| compound | space group | case | method | remark | result | experiment |
|---|---|---|---|---|---|---|
| CaPb3Se4 | Pm-3m, #221 | compare: mixture | PBEsol | - | volume in PBEsol 27.77 Å³ per atom; formation energy in PBEsol -0.903 eV per atom | - |
| CsRb2YF6 | R3, #146 | - | HSE06 | - | theoretical band gap 8.32 eV | - |
| ScCrF5 | P-1, #2 | double counting: following, kelvin: 600 | PBEsol+DMFT at 600 K | - | magnetic ions' share of the states at the poorer edge of the gap by DMFT, taken as 0 if there is no gap or a wide band sets it 1 % | - |
| OsSbAs | P2/m, #10 | - | HSE06 | - | theoretical band gap 0.95 eV | - |
| SrMgSiO4 | P2_12_12_1, #19 | - | r2SCAN | - | net moment 0.00 μB per atom | - |
| AgP2O6 | Pmc2_1, #26 | - | r2SCAN | - | theoretical band gap 0.97 eV | - |
| Ac2SnO2S3 | Pnma, #62 | - | HSE06 | - | theoretical band gap 2.96 eV | - |
| RbScO2 | P6_3/mmc, #194 | - | r2SCAN | - | energy of formation -2.94 eV per atom | - |
| Ba3Cr3N8 | P3m1, #156 | - | r2SCAN | - | density 5.42 g/cm³; energy above competing phases 239 meV/atom; cohesive energy 4.55 eV/atom; states at Fermi level 0.41 per eV per atom | - |
| PdAs | P63/mmc | - | r²SCAN+rVV10 | - | energy of formation -0.30 eV per atom | - |
| Mg5Ir2Pt | I4_1/amd, #141 | compare: mixture | PBEsol | - | volume in PBEsol 15.77 Å³ per atom; formation energy in PBEsol -0.384 eV per atom | - |
| Nb3S5 | Cm, #8 | - | PBE | - | density 4.78 g/cm³; energy above competing phases 67 meV/atom; cohesive energy 5.63 eV/atom; states at Fermi level 0.42 per eV per atom | - |
| Li2BaTiSe4 | Fddd, #70 | without spin polarization | PBE | - | theoretical least direct gap 1.50 eV | - |
| Tl2HgSe4 | Cmc2_1, #36 | - | r²SCAN+rVV10 | - | energy above competing phases 47 meV/atom | - |
| Rb2NaIO5 | I4mm, #107 | - | PBE | - | density 3.93 g/cm³; energy above competing phases 48 meV/atom; cohesive energy 3.23 eV/atom | - |
| AlSb (aluminum antimonide) | F-43m, #216 | - | HSEsol | - | theoretical band gap 1.68 eV | band gap 1.6 eV (sphalerite, 298 K) |
| InOI (indium oxyiodide) | Pmmn, #59 | - | r²SCAN+rVV10 | - | density 5.91 g/cm³; energy above competing phases 35 meV/atom; cohesive energy 3.61 eV/atom | - |
| Li2FeGaO4 | I-42m | - | HSE06 | - | energy of formation -1.98 eV per atom | - |
| BaMgF4 (barium magnesium fluoride) | Cmc2_1, #36 | - | HSE06 | - | theoretical least direct gap 9.44 eV | optical gap 9.5 eV (absorption onset from transmission and excitation spectra) |
| BaPtF6 (barium hexafluoroplatinate) | R-3, #148 | - | HSE06 | - | theoretical band gap 4.94 eV | - |
| LiMnGeF7 | P2, #3 | - | r²SCAN+rVV10 | - | energy of formation -2.89 eV per atom | - |
| Ge2HS4Cl | P1 | - | DD-r²SCANH with spin-orbit coupling | - | theoretical band gap 4.89 eV | - |
| Co3Pt | I4/mmm | - | r2SCAN | - | energy of formation -0.07 eV per atom | - |
| Bi2ThO3Se2 | P4/nmm, #129 | - | r2SCAN | - | net moment 0.00 μB per atom | - |
| Os2TiGe | Fm-3m, #225 | - | r2SCAN | - | density 14.77 g/cm³; energy above competing phases 2 meV/atom; cohesive energy 6.63 eV/atom | - |
| double perovskite cesium sodium bismuth chloride | - | - | r2SCAN | - | volume 32.2 Å³ per atom | volume 31.87 Å³/atom (298 K, diffraction) |
| NdSn4As5 | R-3m, #166 | - | r2SCAN | - | density 6.64 g/cm³; energy above competing phases 83 meV/atom; states at Fermi level 0.19 per eV per atom | - |
| ZrP2 (zirconium diphosphide) | Pnma, #62 | - | r2SCAN | - | net moment 0.00 μB per atom | - |
| TlBaBr3 | Pnma, #62 | - | r²SCAN+rVV10 | - | density 5.42 g/cm³; energy above competing phases 41 meV/atom; cohesive energy 3.68 eV/atom | - |
| VPoCl6 | R3, #146 | - | r²SCAN+U | - | volume 28.7 Å³ per atom | - |
| ErOF (erbium oxyfluoride) | P4/nmm, #129 | - | HSE06 | 4f levels left out | theoretical band gap 4.53 eV | - |
| beta-quartz silica | - | - | r2SCAN | - | density 2.44 g/cm³; energy above competing phases 10 meV/atom; cohesive energy 6.46 eV/atom | density 2533 kg/m³ (β-quartz, high-temperature phase), cohesive energy 1859 kJ/mol (β-quartz, 873 K, enthalpy of atomisation from thermochemical data) |